{"compound": "Co5NiCu", "space_group": "I4mm", "method": "PET-OMat-S (machine-learned potential)", "stiffness matrix element C44 [GPa]": 127.3, "Hill-averaged Poisson ratio": 0.286, "longitudinal acoustic velocity (polycrystalline average) [km s⁻¹]": 5.634, "polycrystalline transverse sound velocity [km s⁻¹]": 3.082, "Debye temperature from elastic constants [K]": 460.1}
{"compound": "CuAsSe4", "space_group": "C2/m", "system": "shear strain of +3.6% between the [100] and [010] directions", "method": "DFT (r2SCAN)", "DOS near EF (about ±0.2 eV) [states/eV per atom]": 0.498}
{"compound": "FePt3", "space_group": "R-3m", "system": "using the MoPt3 cell parameters", "method": "DFT (r2SCAN)", "incompressibility [GPa]": 191}
{"compound": "CaSc2Te4", "space_group": "I422", "method": "DFT (PBEsol)", "electron effective mass m* [m_0]": 0.95}
{"compound": "ZrNb3C2P2", "space_group": "P3m1", "method": "vdW-DF3-opt1", "DOS near EF (about ±0.2 eV) [states/eV per atom]": 0.251}
{"compound": "Sc6CoSe2", "space_group": "P-62m", "method": "DFT (r2SCAN)", "ρ [g/cc]": 4.593, "average nearest-neighbor distance [Å]": 2.758, "length of lattice vector a [Å]": 7.440, "lattice parameter c [Å]": 3.670, "mean Co-site bond distance (CN = 6) [Å]": 2.574}
{"compound": "Ca2Pd2Zn", "space_group": "Immm", "system": "shear strain of +5.4% between the [010] and [100] directions", "method": "BLYP", "DOS near EF (about ±0.2 eV) [states/eV per atom]": 0.413, "strain-induced change in total energy [meV per atom]": 5.903, "stress in shear [GPa]": 1.740}
{"compound": "NbFeAs", "space_group": "P-62m", "method": "PBEsol+DMFT", "remark": "not the ground state", "largest screened d-shell local moment in the paramagnetic phase [Bohr magnetons]": 0.618, "largest instantaneous d-shell moment m_inst [Bohr magnetons]": 1.845, "quasiparticle mass renormalisation": 1.729}
{"compound": "Ga3Al3P4Sb2", "space_group": "P3m1", "method": "DFT (r2SCAN)", "remark": "doubtful: the gap is so narrow that the bands may be inverted", "electron effective mass m* [m_0]": 0.12}
{"compound": "SiSSe", "space_group": "P21/c", "system": "-1% uniaxial strain along [001]", "method": "DFT-LDA", "remark": "doubtful", "electron effective mass m* [m_0]": 0.61}
{"compound": "Cd3BeS2Te2", "space_group": "Pm", "method": "DFT (PBEsol)", "mh* (harmonic average over directions) [m_0]": 0.225}
{"compound": "Pb7STe6", "space_group": "R-3m", "system": "at 2 GPa", "method": "DFT (r2SCAN)", "calculated minimum direct band gap [eV]": 0.853}
{"compound": "nickelous oxide (NiO)", "space_group": "Fm-3m", "measured": "band gap = 4.0 eV (rocksalt (cubic))", "method": "WC", "remark": "not the ground state", "calculated energy gap [eV]": 0.00}
{"compound": "W2Zr3C5", "space_group": "R-3m", "method": "DFT (PBEsol)", "DOS near EF (about ±0.2 eV) [states/eV per atom]": 0.312}
{"compound": "ZrNbSi2Sb2", "space_group": "P4mm", "method": "hybrid DFT (HSE06)", "calculated energy gap [eV]": 0.00}
{"compound": "TiFe6Ge4Si2", "space_group": "P6/mmm", "method": "DFT (PBEsol)", "remark": "doubtful", "net magnetization [μB/atom]": 0.00}